DFT-PBEsol predicts that Hg3SSe2 [P3m1, no. 156] has a cell volume per atom of 27.8 Å³/atom.
DFT-PBEsol predicts that B3 titanium(IV) carbide has a cell volume per atom of 12.9 Å³/atom. Experiment gives TiC (Fm-3m) a volume of 10.13 Å³/atom (diffraction).
DFT-PBEsol gives PdSn4 [Ccce, no. 68] (under biaxial strain of +2% in the (001) plane) a cell volume per atom of 23.8 Å³/atom. Experimentally, unstrained PdSn4 (Ccce) has a volume of 23.55 Å³/atom (diffraction).
DFT-PBEsol predicts that AuSn4InSb4 [P2] (at 3 GPa) has a cell volume per atom of 25.3 Å³/atom.
PET-OMAD-S (machine-learned potential) predicts that ScHfBi [P4/nmm, no. 129] has a cell volume per atom of 23.4 Å³/atom.
DFT-PBEsol gives Ru7Al [P-6m2, no. 187] a cell volume per atom of 13.4 Å³/atom.
CHGNet 0.3.0 (machine-learned potential) gives Ti8C2N3 [C2/m, no. 12] (under 6 GPa) a cell volume per atom of 11.5 Å³/atom.
vdW-DF-cx gives La2Ag3Pd [Pmm2, no. 25] a cell volume per atom of 23.2 Å³/atom.
hybrid DFT (HSE06) gives Zn8Sn [I4/mmm, no. 139] a cell volume per atom of 16.7 Å³/atom.
DFT-PBEsol predicts that Pb6Zn2TeSSe6 [I4mm, no. 107] has a cell volume per atom of 26.5 Å³/atom.
DFT-PBEsol predicts that YRu2Cd3 [P6/mmm, no. 191] (under 10 GPa) has a cell volume per atom of 18.1 Å³/atom.
DFT-PBEsol gives Pd4Ir4Si3Ge [I4mm, no. 107] a cell volume per atom of 14.8 Å³/atom.
DFT (LDA) predicts that hexagonal diamond (carbon) has a cell volume per atom of 5.6 Å³/atom. Experiment gives C (P63/mmc) a volume of 5.66 Å³/atom (diffraction).
DFT-PBEsol predicts that Ca2Pd2Zn [Immm, no. 71] has a cell volume per atom of 20.7 Å³/atom.
SevenNet-l3i5 (machine-learned potential) predicts that CaLa3Rh2Si2 [P1] has a cell volume per atom of 25.0 Å³/atom.
DFT (LDA) predicts that Zn2Ge3O8 [C2/m, no. 12] has a cell volume per atom of 10.1 Å³/atom. In the lab, Zn2Ge3O8 (P4332) shows a volume of 10.65 Å³/atom (diffraction).
PET-OMAD-S+D3(BJ) (machine-learned potential) predicts that Ga4TeSe3 [P63mc] (+1.5% uniaxial strain along [1-100]) has a cell volume per atom of 24.3 Å³/atom.
DFT (LDA) predicts that Ga2In2Se3Te3 [P2/m] (remark: doubtful: it relaxed to a cell whose proportions differ from the given one's by over 8%) has a cell volume per atom of 24.8 Å³/atom.
hybrid DFT (HSE06) predicts that AgBi2 [P-3m1] has a cell volume per atom of 28.5 Å³/atom.
PET-OMAD-S (machine-learned potential) predicts that Pb2SeS [P4/mmm, no. 123] has a cell volume per atom of 27.1 Å³/atom.
DFT-PBEsol gives Mg2SSe [C2/c, no. 15] a cell volume per atom of 18.8 Å³/atom.
DFT-PBEsol gives MnCo2Al [P42/mmc] a cell volume per atom of 11.2 Å³/atom.
hybrid DFT (HSE06) gives Au3Mg4 [I4/mmm] (+3.6% biaxial strain in the (110) plane) a cell volume per atom of 19.6 Å³/atom.
DFT (LDA) predicts that Mg2SiS4 [P-3m1, no. 164] has a cell volume per atom of 19.1 Å³/atom.
DFT-PBEsol predicts that LaNiRuSn2 [P4/nmm, no. 129] has a cell volume per atom of 20.5 Å³/atom.
GFN1-xTB (tight binding) predicts that B3P2As [Pmm2, no. 25] (under 4 GPa) has a cell volume per atom of 12.0 Å³/atom.
DFT (r2SCAN) predicts that Sr2Ni3O8 [C2/m] has a cell volume per atom of 12.1 Å³/atom.
DFT (r2SCAN) predicts that La5As4P [I4/mmm, no. 139] has a cell volume per atom of 29.4 Å³/atom.
DFT (r2SCAN) gives Na6CdSn2 [C2/m, no. 12] (under biaxial strain of -1% in the (100) plane) a cell volume per atom of 28.5 Å³/atom.
DFT-PBEsol gives Cu4MgCd3Bi4 [P-43m, no. 215] a cell volume per atom of 21.9 Å³/atom.
DFT-PBEsol gives Mg2Cd2TeSe3 [Pm, no. 6] a cell volume per atom of 28.6 Å³/atom.
GFN1-xTB (tight binding) predicts that Ga8As7Sb [I-42m, no. 121] has a cell volume per atom of 24.7 Å³/atom.